Simulation summary

Formula  Space group  Theory  Result  measured
wurtz-kesterite SnZnLi₂Se₄  -  DFT-r2SCAN  lattice constant a 6.737 Å; lattice constant b 7.069 Å; lattice constant c 10.737 Å; cell angle β 128.81 degrees  a = 6.685, b = 7.03 Å (single crystal, 296 K, single-crystal X-ray diffraction, on the paper's own axes)
livingstonite HgSb₄S₈  -  MS2  lattice constant a 21.895 Å; lattice constant b 3.938 Å; lattice constant c 30.376 Å; cell angle β 103.80 degrees  -
CuSiO3·H2O  R-3  r2SCAN0  lattice constant a 14.524 Å; lattice constant c 7.715 Å  a = 14.597, c = 7.796 Å (diffraction)
C15 LaRu2  Fd-3m  vdW-DF2  lattice constant a 7.945 Å  a = 7.71 Å (diffraction)